Within GW (G0W0@r2SCAN), 4H-silicon carbide is found to have a calculated band-gap energy of 3.5 eV. In experiments on it, the band gap is 3.26 eV (4H, indirect).

Ag16Al9B7S32 (#82) (ISPIN = 1) was studied in B3LYP, where its calculated band-gap energy equals 3.3 eV.

Within r2SCAN+rVV10, In2SiI8 (#12) is found to have a calculated band-gap energy of 1.4 eV.

K2CdO2 (#60) was studied in DFT-HSE06, where its calculated band-gap energy equals 2.8 eV.

monoclinic GeP (C2/m) was studied in evGW0, where its calculated band-gap energy equals 1.3 eV. In experiments on it, the band gap is 0.9 eV.

stannite Cu2ZnSiTe4 (I-42m) was studied in DD-r2SCANH with spin-orbit coupling, where its calculated band-gap energy equals 0.8 eV. In the lab, Cu2ZnSiTe4 (I-42m) shows a band gap of 1.47 eV (stannite, 300 K, direct).

CoGa15Si8Te8 (#5) was studied in DFT-HSE06, where its calculated band-gap energy equals 0.6 eV.

Within DFT-r2SCAN, Hf2SnO5 (#65) is found to have a calculated band-gap energy of 1.2 eV.

Sc2MoO6 (P42/mnm) was studied in r2SCAN+rVV10, where its calculated band-gap energy equals 2.1 eV.

potassium niobate (#148) was studied in DFT-HSE06, where its calculated band-gap energy equals 5.6 eV.

manganese hexacyanoosmate(II) (#162) was studied in DFT-HSE06, where its calculated band-gap energy equals 4.2 eV.

TiSn2O4 (#135) was studied in DFT-HSE06, where its calculated band-gap energy equals 2.0 eV. Measurements on TiSn2O4 (P42/mbc) find an optical gap of 1.5 eV (roughly, the onset of the photovoltage, at an unstated temperature, by surface photovoltage spectroscopy, on a powder).

Within DFT-HSE06, Pt15VSe16 (Fmm2) is found to have a calculated band-gap energy of 0.8 eV.

Cu16Fe8Si7AsSe32 (#5) was studied in DFT-r2SCAN, where its calculated band-gap energy equals 0.2 eV.

Within G0W0 with spin-orbit coupling, MgZr(BO3)2 (R-3) is found to have a calculated band-gap energy of 7.2 eV.

layered lithium trititanate was studied in DFT-HSE06, where its calculated band-gap energy equals 4.9 eV.

In4Se3S2 (#12) was studied in DFT-HSE06, where its calculated band-gap energy equals 0.0 eV.

Within HSEsol, Bi8MoAs7S24 (#1) is found to have a calculated band-gap energy of 1.5 eV.

Within DFT-HSE06, CuAs2O6 (C2/m) is found to have a calculated band-gap energy of 3.6 eV.

Pt3Ag2 (#166) was studied in BEEF-vdW, where its calculated band-gap energy equals 0.0 eV.

Zr2RhAu3 (P4mm) was studied in DFT-r2SCAN, where its calculated band-gap energy equals 0.0 eV.

cubic barium zirconate (#221) (ISPIN = 1) was studied in DFT-r2SCAN, where its calculated band-gap energy equals 3.7 eV. Experiment gives BaZrO3 (cubic perovskite, Pm-3m) a band gap of 5.33 eV.

Ga2AlTe3 (#12) was studied in DFT-HSE06, where its calculated band-gap energy equals 1.7 eV.

Pb2WO5 (#12) was studied in DFT-HSE06, where its calculated band-gap energy equals 4.2 eV. In experiments on it, the optical gap is 3.9 eV (at an unstated temperature, by ultraviolet and visible reflectance, on a powder).

titanium(IV) carbonate (#205) was studied in DD-r2SCANH, where its calculated band-gap energy equals 4.9 eV.

Within DFT-r2SCAN, bct tin (#139) is found to have a calculated band-gap energy of 0.0 eV. As measured, Sn (α) has a band gap of 0.0 eV (300 K, direct).

LuSc15Ge16O56 (R-3m) was studied in DFT-HSE06, where its calculated band-gap energy equals 5.6 eV.

AgPtTeO6 (#15) was studied in DFT-HSE06, where its calculated band-gap energy equals 1.3 eV.

ZnTiN2 (Pna21) was studied in r2SCANh, where its calculated band-gap energy equals 3.4 eV.

MnPd5S (#123) was studied in DFT-r2SCAN, where its calculated band-gap energy equals 0.0 eV.

Rb4TlBi(IO3)10 (#5) was studied in DFT-r2SCAN, where its calculated band-gap energy equals 2.6 eV.

MgV3O6 (#1) was studied in r2SCAN+U, where its calculated band-gap energy equals 0.4 eV.